Computed values

We ran HSE06 hybrid DFT on Ag3AlF6 (C2/m) and found that its theoretical minimum direct band gap is 3.37 eV.
We ran HSE06 hybrid DFT on BaO (Cmcm) and found that its theoretical minimum direct band gap is 4.18 eV. As measured, BaO (NaCl type, Fm-3m) has a smallest direct gap of 3.98 eV (single crystal, 2 K, direct gap at X point).
We ran HSE06 hybrid DFT on S5TeW3 (C2/m) and found that its theoretical minimum direct band gap is 1.60 eV.
When MgO4S (I41/amd) is calculated with HSE06 hybrid DFT, the theoretical minimum direct band gap is 7.94 eV.
We ran r2SCAN meta-GGA on alpha-ZnC2O4·2H2O and found that its theoretical minimum direct band gap is 3.64 eV.
We ran HSE06 hybrid DFT on BaGaO6SrTa (F-43m) and found that its theoretical minimum direct band gap is 5.55 eV and its theoretical band gap including spin-orbit coupling is 5.45 eV.
We ran HSE06 hybrid DFT on MgThN2 (R-3m) and found that its theoretical minimum direct band gap is 3.15 eV and its theoretical band gap including spin-orbit coupling is 2.25 eV.
We ran r2SCAN0 on O4Sr2Zr (Pbca) and found that its theoretical minimum direct band gap is 6.48 eV and its crystallographic density Dx is 5.15 g/cm³.
When CaMgO26Zr12 (R-3) is calculated with HSE06 hybrid DFT, the theoretical minimum direct band gap is 5.41 eV.
We ran HSE06 hybrid DFT on 1T-S2Sn and found that its theoretical minimum direct band gap is 2.74 eV. Experimentally, S2Sn (P-3m1) has a smallest direct gap of 2.88 eV (CdI2 type, single crystal, forbidden direct transitions, optical absorption).
When CsBiMo2O8 (Pccm) is calculated with HSE06 hybrid DFT, the theoretical minimum direct band gap is 3.55 eV and the theoretical band gap including spin-orbit coupling is 3.26 eV.
When B4 MgSe is calculated with HSE06 hybrid DFT, the theoretical minimum direct band gap is 3.66 eV. As measured, MgSe (zinc blende, F-43m) has a band gap of 4.05 eV (300 K).
We ran HSE06 hybrid DFT on AgBBeCdS4 (I-4) and found that its theoretical minimum direct band gap is 3.49 eV.
When AsMnO7Re (P-3) is calculated with r2SCAN+U+rVV10, the theoretical minimum direct band gap is 2.33 eV and the theoretical band gap including spin-orbit coupling is 2.28 eV.
When O5V2 (Pnma) is calculated with r2SCAN+U+rVV10, the theoretical minimum direct band gap is 2.19 eV. When O5V2 (Pmmn) is measured, the smallest direct gap is 2.3 eV (powder, diffuse reflectance).
We ran HSE06 hybrid DFT on Mg3N3Sc (P63/mmc) and found that its theoretical minimum direct band gap is 3.51 eV.
When RbTl3V2O7 (P3m1) is calculated with HSE06 hybrid DFT, the theoretical minimum direct band gap is 4.13 eV and the theoretical band gap including spin-orbit coupling is 3.84 eV.
We ran HSE06 hybrid DFT on α-Cs2MoO4 and found that its theoretical minimum direct band gap is 6.18 eV.
When kesterite Cu2Se4SiZn is calculated with HSE06 hybrid DFT, the theoretical minimum direct band gap is 1.93 eV and the theoretical band gap including spin-orbit coupling is 1.86 eV. As measured, Cu2Se4SiZn (Pmn21) has a band gap of 2.35 eV (roughly, a direct gap, at room temperature, by electrolyte electroreflectance, on a single crystal). As measured, Cu2Se4SiZn (wurtz-stannite, Pmn21) has a smallest direct gap of 2.35 eV (300 K).
We ran HSE06 hybrid DFT on Al5GaIn5S17ScTe (P1) and found that its theoretical minimum direct band gap is 2.99 eV, its theoretical band gap including spin-orbit coupling is 2.85 eV, its crystallographic density Dx is 3.36 g/cm³ and its ΔE vs. competing phases is 26 meV atom⁻¹.
We ran HSE06 hybrid DFT on O4ThZr (C2/c) and found that its theoretical minimum direct band gap is 6.16 eV and its theoretical band gap including spin-orbit coupling is 5.95 eV.
When Li2O6TeTi (Pnn2) is calculated with HSE06 hybrid DFT, the theoretical minimum direct band gap is 4.23 eV. Measurements on it find a band gap of 3.67 eV.
We ran HSE06 hybrid DFT on MnV2Se3 (P63/mcm) and found that its theoretical minimum direct band gap is 2.89 eV and its theoretical band gap including spin-orbit coupling is 2.81 eV.
We ran HSE06 hybrid DFT on Ba2LaO6Ta (P21/c) and found that its theoretical minimum direct band gap is 5.20 eV.
We ran HSE06+D3 on BiO4Y (Pbcm) and found that its theoretical minimum direct band gap is 2.61 eV, its theoretical band gap including spin-orbit coupling is 2.65 eV, its crystallographic density Dx is 7.94 g/cm³ and its ΔE vs. competing phases is -2 meV atom⁻¹.
We ran HSE06 hybrid DFT on In3S2Sc3Se4 (Cmcm) and found that its theoretical minimum direct band gap is 0.97 eV and its theoretical band gap including spin-orbit coupling is 0.95 eV.
We ran HSE06 hybrid DFT on luzonite-type As4GaIn3 (P-43m) and found that its theoretical minimum direct band gap is 0.58 eV. As measured, As4GaIn3 (alloy, F-43m) has a band gap of 0.57 eV (13 K, photoluminescence).
We ran HSEsol on CaLiMgN3Si (C2/m) and found that its theoretical minimum direct band gap is 4.50 eV, its crystallographic density Dx is 2.96 g/cm³ and its ΔE vs. competing phases is 45 meV atom⁻¹.
We ran HSE06 hybrid DFT on Tl2Si4O9 (P63/m) and found that its theoretical minimum direct band gap is 4.42 eV.
We ran HSE06 hybrid DFT on CuPS (Pbcn) and found that its theoretical minimum direct band gap is 1.80 eV.
When FO3SbZn (Pca21) is calculated with HSE06 hybrid DFT, the theoretical minimum direct band gap is 2.28 eV and the theoretical band gap including spin-orbit coupling is 2.29 eV.
We ran HSE06 hybrid DFT on α-quartz-type GaAsO4 (P3121) and found that its theoretical minimum direct band gap is 5.49 eV and its theoretical band gap including spin-orbit coupling is 5.41 eV.